First-principles data

formula, space group, system, experiment, theory, remark, result
tetragonal HfZr3Pd2, "P4mm, #99", at 2 GPa, -, r2SCAN, -, density of states within about 0.2 eV of the Fermi level 0.642 states/eV per atom
orthorhombic InAuSb2, "Pmm2, #25", -, -, HSE12s+SOC, "doubtful: the cells may differ in a second way, such as a distortion that only some of them made, so their differences needn't come from the stated change", density of states within about 0.2 eV of the Fermi level 0.374 states/eV per atom; mean Fermi velocity 10.18 10⁵ m/s
hexagonal Y3NiAl5, "P-62m, #189", -, -, LDA, -, density of states within about 0.2 eV of the Fermi level 0.347 states/eV per atom
YZnGa2Al4, P4/mmm, -, -, SCAN+rVV10, -, density of states within about 0.2 eV of the Fermi level 0.434 states/eV per atom
tetragonal LuRuZn2, "I4/mmm, #139", -, -, optB88-vdW, -, density of states within about 0.2 eV of the Fermi level 0.386 states/eV per atom; mean Fermi velocity 5.999 10⁵ m/s
orthorhombic Sc3Se2S, "Immm, #71", +1% uniaxial strain along [001], -, r2SCAN, -, "density of states within about 0.2 eV of the Fermi level 0.516 states/eV per atom; energy relative to the unstrained cell 0.585 meV/atom; uniaxial stress, positive in tension 1.014 GPa"
Fe2P, I4/mcm, -, "Fe2P (P-62m): ordered moment = 1.7 μB (single crystal, for Fe, 77 K, polarized neutron diffraction at liquid-nitrogen temperature)", PBEsol, -, density of states within about 0.2 eV of the Fermi level 0.477 states/eV per atom; spin polarisation near the Fermi level -7.98 %; largest spin moment on one atom 1.450 μB
rhombohedral In2Te3, "R-3c, #167", -, -, PBEsol, -, density of states within about 0.2 eV of the Fermi level 0.119 states/eV per atom
trigonal CaScCu2Ge2, "P-3m1, #164", -, -, HSE06, -, density of states within about 0.2 eV of the Fermi level 0.334 states/eV per atom
V3S2, I4/mmm, -, -, LDA, -, density of states within about 0.2 eV of the Fermi level 0.699 states/eV per atom
rhombohedral GaB4P5, "R3m, #160", -, -, TM, -, density of states within about 0.2 eV of the Fermi level 0.108 states/eV per atom
SrMn2Bi2, P-3m1, -, -, PBEsol, not the ground state, density of states within about 0.2 eV of the Fermi level 1.130 states/eV per atom; spin polarisation near the Fermi level -50.78 %; shear modulus (Hill average) 10.94 GPa; Young's modulus (Hill average) 28.92 GPa; elastic constant C11 34.07 GPa; elastic constant C12 14.37 GPa
orthorhombic Ca2RhCuGa, "Imm2, #44", -, -, r2SCAN, -, density of states within about 0.2 eV of the Fermi level 0.469 states/eV per atom
CrSi, P213, -, -, WC, -, density of states within about 0.2 eV of the Fermi level 1.034 states/eV per atom
hexagonal YRh2Ga3, "P6/mmm, #191", -, -, r2SCAN, -, "density of states within about 0.2 eV of the Fermi level 0.523 states/eV per atom; Drude plasma energy (mean over directions) 4.435 eV; Drude plasma energy (in the basal plane) 3.571 eV; Drude plasma energy (along c) 5.788 eV; resistivity times mean free path, ρλ (mean over directions) 13.53 10⁻¹⁶ Ω m²; resistivity times mean free path, ρλ (in the basal plane) 18.61 10⁻¹⁶ Ω m²"
rhombohedral CuAlTe2, "R3m, #160", +1.5% uniaxial strain along [1-100], -, rev-vdW-DF2, -, density of states within about 0.2 eV of the Fermi level 0.101 states/eV per atom
hexagonal BaGeSb, "P-6m2, #187", on the lattice of BaGeAs, -, WC, -, density of states within about 0.2 eV of the Fermi level 0.502 states/eV per atom
tetragonal HfTaCu, "I4mm, #107", -, -, PBEsol, -, "density of states within about 0.2 eV of the Fermi level 1.109 states/eV per atom; mean Fermi velocity 3.205 10⁵ m/s; Drude plasma energy (mean over directions) 4.777 eV; Drude plasma energy (in the basal plane) 5.038 eV; Drude plasma energy (along c) 4.207 eV; resistivity times mean free path, ρλ (mean over directions) 8.140 10⁻¹⁶ Ω m²"
hexagonal Hf4InB2P, "P-6m2, #187", -, -, HSE06, -, density of states within about 0.2 eV of the Fermi level 0.378 states/eV per atom
tetragonal Sn3Si7, "I-4m2, #119", +3% uniaxial strain along [110], -, vdW-DF-cx, "doubtful: the average over energy may be far from the value at the Fermi level itself, and can even change the other way", density of states within about 0.2 eV of the Fermi level 0.137 states/eV per atom
VMo, Imma, -, -, r2SCAN+SOC, -, density of states within about 0.2 eV of the Fermi level 0.704 states/eV per atom; mean Fermi velocity 5.038 10⁵ m/s
tetragonal Nb2GaSb3, "P-4m2, #115", -, -, PBEsol, -, density of states within about 0.2 eV of the Fermi level 0.290 states/eV per atom; shear modulus (Hill average) 85.26 GPa; Young's modulus (Hill average) 209.0 GPa; elastic constant C11 213.8 GPa; elastic constant C12 89.38 GPa; elastic constant C13 65.94 GPa
orthorhombic CaAuSi, "Pmma, #51", -, -, HSE06, doubtful, density of states within about 0.2 eV of the Fermi level 0.209 states/eV per atom
A15 Nb3Ge, "Pm-3n, #223", -1.5% uniaxial strain along [001], -, r2SCAN, -, "density of states within about 0.2 eV of the Fermi level 1.231 states/eV per atom; energy relative to the unstrained cell -0.093 meV/atom; uniaxial stress, positive in tension -2.765 GPa"
tetragonal BaPdSnSi2, "I4mm, #107", on the lattice of BaPdGeSi2, -, rev-vdW-DF2, -, density of states within about 0.2 eV of the Fermi level 0.333 states/eV per atom
orthorhombic Ba2SnGe, "Amm2, #38", "+2.25% biaxial strain in the (001) plane, other dimensions held", -, PBEsol, -, "density of states within about 0.2 eV of the Fermi level 0.378 states/eV per atom; mean Fermi velocity 3.040 10⁵ m/s; energy relative to the unstrained cell 7.986 meV/atom; mean in-plane stress, positive in tension 1.598 GPa"
Co3Ni, Pm-3m, at 6 GPa, -, HISS, -, density of states within about 0.2 eV of the Fermi level 0.366 states/eV per atom; spin polarisation near the Fermi level -34.49 %; largest spin moment on one atom 2.169 μB
tetragonal GeSe2, "I4/mcm, #140", -, -, rMS-RPBEl, -, density of states within about 0.2 eV of the Fermi level 0.076 states/eV per atom
orthorhombic HfNbFe, "Imma, #74", on the lattice of TaNbFe, -, HISS, -, density of states within about 0.2 eV of the Fermi level 0.461 states/eV per atom
SnSi3, R3m, on the lattice of GeSi3, -, SCAN, -, density of states within about 0.2 eV of the Fermi level 0.084 states/eV per atom
orthorhombic V5Al, "Cmmm, #65", -, -, LDA, -, density of states within about 0.2 eV of the Fermi level 0.967 states/eV per atom
hexagonal Ti2Zn, "P63/mmc, #194", on the lattice of Ti2Al, -, PBEsol, -, "density of states within about 0.2 eV of the Fermi level 1.721 states/eV per atom; largest spin moment on one atom 0.000 μB; Drude plasma energy (mean over directions) 3.454 eV; Drude plasma energy (in the basal plane) 2.840 eV; Drude plasma energy (along c) 4.433 eV; resistivity times mean free path, ρλ (mean over directions) 9.014 10⁻¹⁶ Ω m²"